First-principles data

Crystal, Space group, System, experimental value, Method, Remark, Result
TiAu4, C2/m, "As substituting for Au, 1 in 24", -, DFT (r2SCAN), -, lattice constant a 9.169 Å; lattice constant b 4.016 Å; lattice constant c 6.524 Å; mean distance from the doped site to its 12 nearest neighbours 2.932 Å; change in volume per atom 0.820 %
MnRb₂Se₂, Ibam, -, "a = 7.352, b = 13.711, c = 6.574 Å (diffraction, on the paper's own axes)", hybrid DFT (HSE06), not the ground state, lattice constant a 7.369 Å; lattice constant b 13.80 Å; lattice constant c 6.702 Å
GaZnAg₃Mg, P2₁/m, -, -, DFT (r2SCAN), -, lattice constant a 7.722 Å; lattice constant b 2.937 Å; lattice constant c 9.306 Å; density 7.864 g/cm³; mean distance to the nearest neighbour 2.729 Å; β of the conventional cell 104.9 °
AlZnCuNi, P4mm, "lead dopant on an aluminum site, 1 in 8", -, DFT (r2SCAN), -, lattice constant a 2.940 Å; lattice constant c 5.799 Å; mean distance from the doped site to its 14 nearest neighbours 2.787 Å; change in volume per atom 3.120 %
Rh₃W, P6₃/mmc, -, "a = 5.453, c = 4.35 Å (diffraction)", DFT (r2SCAN), -, lattice constant a 5.472 Å; lattice constant c 4.351 Å
Al₃In₄Sb₇, Cm, -, -, DFT (r2SCAN), -, lattice constant a 19.67 Å; lattice constant b 4.525 Å; lattice constant c 11.05 Å
ordered Mg₀.₅Cd₀.₅Te, P1, "gallium dopant on a cadmium site (site 1 of 2), 1 in 8", -, DFT (r2SCAN), -, lattice constant a 4.612 Å; lattice constant b 7.962 Å; lattice constant c 7.980 Å; mean distance from the doped site to its 4 nearest neighbours 2.818 Å; change in volume per atom 0.071 %
NiFeSe₄, C2/m, -, -, r²SCAN+rVV10, -, lattice constant a 12.04 Å; lattice constant b 3.483 Å; lattice constant c 6.149 Å
1T-SiTe2, P-3m1, "I substituting for Te, 1 in 36", -, r²SCAN+D3(BJ), -, lattice constant a 3.792 Å; lattice constant c 6.749 Å; mean distance from the doped site to its 3 nearest neighbours 2.988 Å; change in volume per atom 0.746 %
ordered In₀.₄Ga₀.₆N, Imm2, "cadmium dopant on a gallium site (site 2 of 2), 1 in 9", -, DFT (r2SCAN), -, lattice constant a 3.343 Å; lattice constant b 16.81 Å; lattice constant c 4.712 Å; mean distance from the doped site to its 4 nearest neighbours 2.199 Å; change in volume per atom 2.475 %
Ga₂In₂STe₅, Cm, -, -, hybrid DFT (HSE06), -, lattice constant a 14.13 Å; lattice constant b 4.201 Å; lattice constant c 12.27 Å; density 5.209 g/cm³; mean distance to the nearest neighbour 2.600 Å; β of the conventional cell 114.6 °
Co₅Fe₂Ge, Pbam, -, -, DFT (r2SCAN), -, lattice constant a 4.869 Å; lattice constant b 9.568 Å; lattice constant c 3.909 Å
MnCaCl₆, C2, -, -, r²SCAN+rVV10, -, lattice constant a 6.464 Å; lattice constant b 11.24 Å; lattice constant c 6.065 Å; density 2.487 g/cm³; mean distance to the nearest neighbour 2.333 Å; β of the conventional cell 111.2 °
iron trigallide, P4₂/mnm, "selenium dopant on a gallium site (3-fold site), 1 in 24", -, DFT (r2SCAN), doubtful, lattice constant a 6.204 Å; lattice constant c 6.496 Å; mean distance from the doped site to its 3 nearest neighbours 2.431 Å; change in volume per atom 0.620 %
MnZnSiO₅, P1̄, "tantalum dopant on a manganese site (site 1 of 2), 1 in 4", -, DFT (r2SCAN), not the ground state, lattice constant a 5.158 Å; lattice constant b 5.413 Å; lattice constant c 7.059 Å; mean distance from the doped site to its 6 nearest neighbours 1.972 Å; change in volume per atom 5.198 %
SrBaGeS₄, P2₁/m, -, -, DFT (r2SCAN), -, lattice constant a 6.790 Å; lattice constant b 6.791 Å; lattice constant c 8.578 Å; β of the conventional cell 108.2 °